Experiment gives Fe2CaO4 (Pnma) a band gap of 1.9 eV (p-type). cubic Fe2CaO4 in Fd-3m, #227 was studied in r2SCAN+U, where its calculated min. direct gap equals 2.45 eV.
As measured, Ba5In4Te4S7 (Imm2) has a band gap of 2.13 eV (optical absorption edge). Within r2SCAN+rVV10, Ba5In4Te4S7 in Imm2 is found to have a calculated min. direct gap of 1.66 eV.
rhombohedral InSiS3 in R-3, #148 was studied in HSE06, where its calculated min. direct gap equals 2.87 eV and its calculated band gap in the presence of spin-orbit coupling equals 2.21 eV.
hexagonal BaNaP in P-62m, #189 was studied in HSE06, where its calculated min. direct gap equals 1.55 eV, its crystal density equals 3.73 g/cc and its E_compound − E_competing phases equals -73 meV per atom.
tetragonal MgCsP in P4/nmm, #129 was studied in HSE06, where its calculated min. direct gap equals 2.02 eV.
Within HSE06, monoclinic Ga2Ca3Ge4O14 in C2, #5 is found to have a calculated min. direct gap of 5.08 eV, a calculated band gap in the presence of spin-orbit coupling of 5.08 eV, a crystal density of 4.55 g/cc and an E_compound − E_competing phases of 21 meV per atom.
calcite-type GaBO3 was studied in HSE06, where its calculated min. direct gap equals 6.24 eV, its crystal density equals 4.98 g/cc and its E_compound − E_competing phases equals -8 meV per atom.
Sr4Bi2O in I4mm was studied in HSE06, where its calculated min. direct gap equals 1.60 eV.
Measurements on ZnLaCsTe3 (Cmcm) find a band gap of 2.12 eV (orthorhombic, approximate). orthorhombic ZnLaCsTe3 in Cmcm, #63 was studied in r2SCAN, where its calculated min. direct gap equals 1.99 eV.
Within HSE06, tetragonal EuLi2SiSe4 in I-42m, #121 is found to have a calculated min. direct gap of 2.52 eV.
Within HSE06, monoclinic ZnCu2SiTe2Se2 in C2, #5 is found to have a calculated min. direct gap of 1.36 eV and a calculated band gap in the presence of spin-orbit coupling of 1.21 eV.
trigonal Ge2Sb2Se5 in P-3m1, #164 was studied in HSE06, where its calculated min. direct gap equals 0.36 eV.
Within HSE06, orthorhombic Ti3GeO8 in Immm, #71 is found to have a calculated min. direct gap of 3.08 eV and a calculated band gap in the presence of spin-orbit coupling of 3.08 eV.
Within HSE06, tetragonal In2CdGeN4 in I-42m, #121 is found to have a calculated min. direct gap of 1.18 eV.
Within r2SCAN+U, tetragonal SnMnZnO4 in P4122, #91 is found to have a calculated min. direct gap of 0.94 eV and a calculated band gap in the presence of spin-orbit coupling of 0.94 eV.
Within HSE06, orthorhombic NO2TaF6 in Cmmm, #65 is found to have a calculated min. direct gap of 6.12 eV.
tetragonal Sr2OTe in P4/nmm, #129 was studied in HSEsol, where its calculated min. direct gap equals 2.70 eV, its calculated band gap in the presence of spin-orbit coupling equals 2.47 eV, its crystal density equals 5.04 g/cc and its E_compound − E_competing phases equals -2 meV per atom.
Within HSE06, tetragonal PbSiO4 in I-4, #82 is found to have a calculated min. direct gap of 3.99 eV.
Within HSE06, orthorhombic Nb2CaO4 in Pbcm, #57 is found to have a calculated min. direct gap of 2.38 eV, a crystal density of 5.53 g/cc and an E_compound − E_competing phases of -95 meV per atom.
V5S8 in C2/m was studied in HSE06, where its calculated min. direct gap equals 1.10 eV.
cubic AcAs in Fm-3m, #225 was studied in HSE06, where its calculated min. direct gap equals 0.72 eV and its crystal density equals 7.55 g/cc.
Within HSE06, orthorhombic Zr2Ca3O7 in Cmcm, #63 is found to have a calculated min. direct gap of 5.05 eV.
triclinic Sb4Cl13F7 in P1, #1 was studied in HSE06, where its calculated min. direct gap equals 3.26 eV.
In the lab, Bi2S3O12 (phase not stated) shows a density of 5.08 g/cm³. rhombohedral Bi2S3O12 in R-3, #148 was studied in HSE06, where its calculated min. direct gap equals 6.05 eV, its calculated band gap in the presence of spin-orbit coupling equals 4.66 eV, its crystal density equals 3.95 g/cc and its E_compound − E_competing phases equals -42 meV per atom.
chalcopyrite MgGeAs2 was studied in HSEsol, where its calculated min. direct gap equals 1.57 eV, its crystal density equals 4.24 g/cc and its E_compound − E_competing phases equals 12 meV per atom.
In experiments on Nb2Bi2SrO9 (Cmc21), the band gap is 3.43 eV (powder, UV-visible absorption edge). Within HSE06, Aurivillius-phase Nb2Bi2SrO9 in Cmc21, #36 is found to have a calculated min. direct gap of 3.59 eV.
Within HSE06, trigonal Ge2As2Te5 in P-3m1, #164 is found to have a calculated min. direct gap of 0.60 eV.
Within HSE06, tetragonal AuLaO in P4/nmm, #129 is found to have a calculated min. direct gap of 0.89 eV and a calculated band gap in the presence of spin-orbit coupling of 0.35 eV.
Within HSE06, Mg2CdTe3 in Cc is found to have a calculated min. direct gap of 2.65 eV.
Mg2SeS in R-3m was studied in HSE06, where its calculated min. direct gap equals 3.74 eV.
In experiments on HgGa2S4 (I-4), the smallest direct gap is 2.84 eV, the band gap is 2.84 eV and the density is 5 g/cm³ (defect chalcopyrite). defect chalcopyrite HgGa2S4 in I-4 was studied in r2SCANh, where its calculated min. direct gap equals 2.68 eV, its calculated band gap in the presence of spin-orbit coupling equals 2.66 eV, its crystal density equals 4.87 g/cc and its E_compound − E_competing phases equals -30 meV per atom.
Within HSE06, monoclinic Ti4Li2O9 in C2/m, #12 is found to have a calculated min. direct gap of 4.97 eV, a crystal density of 3.13 g/cc and an E_compound − E_competing phases of 40 meV per atom.